Simulation summary

crystal, symmetry, case, experimental value, functional, remark, result
tetragonal SnSi6C7, "I-4m2, No. 119", -, -, GFN1-xTB (tight binding), -, volume 11.5 Å³ per atom
monoclinic Hf2Zr2SeS4Te3, "Pm, No. 6", -, -, r2SCAN+D3(BJ), -, density 5.945 g/cm³; mean distance to the nearest neighbour 2.644 Å; lattice constant a 6.481 Å; lattice constant b 3.735 Å; lattice constant c 13.08 Å; β of the conventional cell 94.67 °
TlInSe2O6F2, Pm, -, -, N12, doubtful: it includes the strain energy of another functional's geometry, energy of mixing from InSeO3F and TlSeO3F in the P21/m structure 6.931 meV/atom
orthorhombic MgScAlS4, "Imma, No. 74", -, -, r²SCAN, -, energy of formation -1.73 eV per atom
monoclinic CsKPdO2, "C2/m, No. 12", -, -, PBEsol, -, volume 18.0 Å³ per atom
monoclinic TlHfS2Cl, "P21/m, No. 11", -, -, r²SCAN, -, shortest distance from S to its first shell of neighbours 2.504 Å; longest distance from S to its first shell of neighbours 2.599 Å
orthorhombic BaSnSSe, "Pmm2, No. 25", -, -, r²SCAN, -, hole mass (harmonic mean over directions) 0.190 m_e
triclinic Al3Ga5Si4O20, "P1, No. 1", -, -, mBEEF, doubtful: it includes the strain energy of another functional's geometry, energy of mixing from Al2SiO5 and Ga2SiO5 in the Pnnm structure 4.745 meV/atom
cubic CdO, "Fm-3m, No. 225", -, volume = 12.94 Å³/atom (diffraction), rVV10, -, volume 13.7 Å³ per atom
tetragonal LiLuS2, "I41/amd, No. 141", -, -, PBEsol, -, bulk modulus 63 GPa
tetragonal MnCo2FeN, "P4/mmm, No. 123", -, -, HSE06, -, calculated band gap 0.00 eV
CsTlTiCl5Br, Imm2, -, -, r2SCAN+SOC, doubtful, mean electron mass 2.57 electron masses
tetragonal MgHgZn2S4, "I-42m, No. 121", -, -, PET-OMat-S (machine-learned potential), -, bulk modulus 60 GPa
tetragonal Ni2CuIn, "I4/mmm, No. 139", -, -, r2SCAN+rVV10, -, density of states within about 0.2 eV of the Fermi level 0.349 states/eV per atom; mean Fermi velocity 6.852 10⁵ m/s
tetragonal Ru2GeZn, "P4/mmm, No. 123", -, -, r²SCAN, -, density 10.49 g/cm³; mean distance to the nearest neighbour 2.573 Å; lattice constant a 2.992 Å; lattice constant c 6.015 Å; mean distance from the Zn site to its 14 nearest neighbours 2.794 Å
monoclinic Au2AsPO8, "C2, No. 5", -, -, r²SCAN, -, mean electron mass 3.02 electron masses
hexagonal TiAl2, "P6222, No. 180", -, -, HSE06, -, lowest optical phonon at the zone centre (negative if imaginary) -105.6 cm⁻¹
Al2S3, Pbcn, on the lattice of Ga2S3, -, MACE-MPA-0 (machine-learned potential), doubtful: it relaxed to a cell whose proportions differ from the given one's by over 8%; without LO-TO splitting, top optical phonon 431 cm⁻¹
Ba2Se3S, P1, -, -, r²SCAN, doubtful, mean electron mass 0.23 electron masses
rhombohedral ordered ZnS0.5Se0.5, "R3m, No. 160", -, -, PBEsol, -, energy relative to the P3m1 structure -3.29 meV/atom
trigonal VInPF6, "P3, No. 143", -, -, N12-SX, -, net moment 0.33 μB per atom
tetragonal Au2Cu2Sn, "I4mm, No. 107", -, -, LDA, -, density of states within about 0.2 eV of the Fermi level 0.235 states/eV per atom
CdSiP2 chalcopyrite, -, under uniaxial strain of +1% in the [100] direction, -, r²SCAN, -, lowest optical phonon at the zone centre (negative if imaginary) 69.49 cm⁻¹
orthorhombic HgMn3STe3, "Amm2, No. 38", -, -, PBEsol, not the ground state, net moment 1.81 μB per atom